Calculated properties

* LaNiOP (space group P4/nmm): r2SCAN+rVV10 theoretical band gap 0.00 eV; vs experiment: band gap 0 eV (a metal, no gap)
* Cd3Lu2S6 (space group C2/m): HSE06 with spin-orbit coupling theoretical band gap 3.17 eV
* CMgMn3 (space group P4mm): DFT-r2SCAN theoretical band gap 0.00 eV
* Hg2TaBr6 (space group P-1): DFT-HSE06 theoretical band gap 1.74 eV
* YBi2O4I (space group P4/mmm): DFT-HSE06 theoretical band gap 2.29 eV
* MoSi (space group Pnma), no spin: DFT-r2SCAN theoretical band gap 0.00 eV
* K2NaInBi2 (space group P-4m2): r2SCAN+rVV10 theoretical band gap 0.00 eV
* Au3Rb3Sb2 (space group R-3m): DD-r2SCANH with spin-orbit coupling theoretical band gap 1.71 eV